- HgSe [No. 160], keeping the CdSe lattice: DFT (PBEsol) (remark: without LO-TO splitting) maximum zone-center phonon frequency (no LO-TO splitting) 184 cm⁻¹; vs experiment: unstrained HgSe (F-43m): highest zone-centre phonon 133 cm⁻¹ (90 K, Raman scattering)